First-principles data

tetragonal MgSn3Zn2O6 (P4mm, No. 99), at the lattice parameters of CdSn3Zn2O6 by HSE06 => computed smallest direct gap 1.514 eV
PdAs2 (Pa-3) by r²SCAN => lowest optical phonon at the zone centre (negative if imaginary) 98.81 cm⁻¹
orthorhombic AuPb4 (Ccce, No. 68) by MACE-MPA-0 (machine-learned potential) => lowest optical phonon at the zone centre (negative if imaginary) 17.24 cm⁻¹
KScZr2O6 (P4/mmm), on the lattice of KScTi2O6 by HSE06 => computed smallest direct gap 3.511 eV
trigonal Al2AsSb (P3m1, No. 156), (0001) biaxial strain, ε = +1% by PBEsol => lattice constant a 4.218 Å, lattice constant c 6.855 Å, density 3.940 g/cm³, mean distance to the nearest neighbour 2.530 Å, shortest distance from Sb to its first shell of neighbours 2.626 Å, longest distance from Sb to its first shell of neighbours 2.672 Å
Sb2S3 (R-3m), -2.4% biaxial strain in the (0001) plane by PBE+D3(BJ) => lattice constant a 3.785 Å, lattice constant c 27.83 Å, density 4.900 g/cm³, mean distance to the nearest neighbour 2.685 Å, shortest distance from Sb to its first shell of neighbours 2.644 Å, longest distance from Sb to its first shell of neighbours 2.850 Å; vs experiment: unstrained Sb2S3 (stibnite, Pnma): density = 4.6276 g/cm³ (X-ray)
orthorhombic BN (boron nitride) (Fmm2, No. 42) by rev-vdW-DF2 => lowest optical phonon at the zone centre (negative if imaginary) 744.5 cm⁻¹
trigonal Ti2CN (P3m1, No. 156) by GFN1-xTB (tight binding) => volume 9.5 Å³/atom
trigonal Nb2C (niobium subcarbide) (P-3m1, No. 164) by PBEsol => lattice constant a 3.110 Å, lattice constant c 4.947 Å, density 7.927 g/cm³, mean distance to the nearest neighbour 2.180 Å, shortest distance from C to its first shell of neighbours 2.180 Å, longest distance from C to its first shell of neighbours 2.180 Å; vs experiment: a = 3.128, c = 4.974 Å (Mo2C type, pseudohexagonal), density = 7.85 g/cm³ (Mo2C type, x-ray)
La2AsN (P4/mmm) by PBE => computed band gap 0.00 eV
zinc-blende ZnSe (F-43m), -3% biaxial strain in the (001) plane by Stillinger-Weber (force field) => volume 22.1 Å³/atom; vs experiment: unstrained ZnSe (F-43m): volume = 22.55 Å³/atom (diffraction)
rhombohedral PbSi4C5 (R3m, No. 160), (0001) biaxial strain, ε = +1.2% by GFN1-xTB (tight binding) => volume 12.6 Å³/atom
rhombohedral GeCr2SiS6 (R3, No. 146) by r2SCAN+rVV10 (remark: not the ground state) => mean electron mass 1.44 m_e
rhombohedral CdZnSi2O6 (R3, No. 146) by PBEsol => lattice constant a 4.848 Å, lattice constant c 14.43 Å, density 5.598 g/cm³, mean distance to the nearest neighbour 1.846 Å
AuIn2 (Fm-3m) by optB88-vdW => elastic constant C44 16.26 GPa, Poisson's ratio (Hill average) 0.363, longitudinal speed of sound in a polycrystal 2.796 km/s, transverse speed of sound in a polycrystal 1.297 km/s, elastic Debye temperature 148.7 K; vs experiment: Debye temperature = 187 K (CaF2 type, calorimetric, extrapolated to 0 K)
SnSi3C4 (P-43m), -2.4% uniaxial strain along [111] by MACE-MPA-0 (machine-learned potential) => energy relative to the unstrained cell 7.455 meV/atom, uniaxial stress, positive in tension -8.515 GPa